SevenNet-l3i5 (machine-learned potential) run on Ba3SrF4Cl4 (space group I4mm) finished: formation energy = -3.3 eV per atom
DFT (PBE) run on CNTi2(1 1 0) surface (space group #123), 6.4 Å thick film finished: work function = 3.5 eV
DFT (PBEsol) run on fluorite-type PtSn2(1 1 1) surface (space group #225), 14.9 Å thick film finished: mean distance to the nearest neighbour = 2.764 Å, distance between the film's outermost nuclei = 13.03 Å, shortest distance between two atoms = 2.709 Å
SevenNet-0 (machine-learned potential) run on willemite-II silicon nitride, Al_Si defect, 1 of 12 replaced finished: substitution energy = 0.6 eV
PET-OMat-S (machine-learned potential) run on TaSnSe4 (space group P2/m), Bi substituting for Sn, 1 in 4 (remark: doubtful: it includes the strain energy of another functional's geometry) finished: substitution energy = 0.3 eV
DFT (PBEsol) run on FeNiTe2(11-20) surface (space group #164), 7.8 Å thick film (remark: doubtful) finished: density of states within about 0.2 eV of the Fermi level = 0.856 states/eV per atom
HSE06@PBE run on gallium(III) telluride (Ga2Te3) (space group #9), (0 1 0) facet, 19.3 Å thick film finished: electron affinity = 4.1 eV
DFT (PBE) run on CaGaGe (space group #194), Vac_Ge[0] defect, 36 atoms/cell finished: density of states within about 0.4 eV of the Fermi level = 0.260 states/eV per atom
DFT (PBEsol) run on Sn3GeS6Se2 (space group P1) finished: bulk modulus = 14 GPa
DFT (PBE) run on Nb, (110) film, about 9 Å thick finished: work function = 4.5 eV
DFT (PBE) run on Ni3Pd2(1 0 0) surface (space group #12), 7.4 Å thick film finished: work function = 4.9 eV
r2SCAN meta-GGA run on MoPt2-type Pt2W, Vac_W[0] defect, 27-atom supercell, Pt-rich conditions finished: formation energy = 1.3 eV
PBE+D3(BJ) run on CdCl2 (space group R-3m), sheet, 5 layers finished: ionization energy = 7.9 eV
rev-vdW-DF2 run on CrCl3 (space group P3212), neutral Cr vacancy (site 2 of 2), 24-atom cell finished: net spin moment of the cell = 12 μB, largest spin moment on one atom = 2.819 μB
r2SCAN meta-GGA run on Ge3SSeTe(11-20) surface (space group #156), 6.0 Å thick film finished: electron affinity = 4.2 eV
rev-vdW-DF2 run on Ge4SSe3 (space group #6) finished: density = 5.088 g/cm³, mean distance to the nearest neighbour = 2.543 Å, lattice constant a = 4.371 Å, lattice constant b = 3.840 Å, lattice constant c = 10.88 Å, β of the conventional cell = 90.36 °
DFT (PBEsol) run on MnP-type NiSi (space group Pnma), (100) surface, 10.2 Å film finished: work function = 4.9 eV; vs experimental value: NiSi (Pnma): work function = 4.82 eV
DFT (PBEsol) run on cobalt aluminide (CoAl) (space group #166), (10-10) facet, 3.9 Å thick film finished: work function = 4.1 eV
DFT (PBE) run on AuIn4(1 1 0) surface (space group #68), 11.4 Å thick film finished: density of states within about 0.2 eV of the Fermi level = 0.394 states/eV per atom
DFT (PBEsol) run on α-cristobalite silica(0 0 1) surface (space group #92), 15.8 Å thick film finished: electron affinity = 4.3 eV; vs experimental value: SiO2 (phase not stated): electron affinity = 0.9 eV
DFT (PBE) run on Cs2F6FeTl(1 1 0) surface (space group #225), 6.6 Å thick film finished: electron affinity = 3.8 eV
DFT (PBEsol) run on AuHf4Zn(1 0 0) surface (space group #12), 22.7 Å thick film finished: mean distance to the nearest neighbour = 2.881 Å, distance between the film's outermost nuclei = 20.56 Å, shortest distance between two atoms = 2.818 Å
r2SCAN meta-GGA run on PdP2 (space group C2/c), (100) surface, 5.9 Å film finished: surface energy = 1.0 J/m²
DFT (PBEsol) run on CuKO (space group #139) finished: lattice constant a = 9.164 Å, lattice constant c = 5.441 Å; vs experimental value: a = 9.35, c = 5.44 Å (diffraction)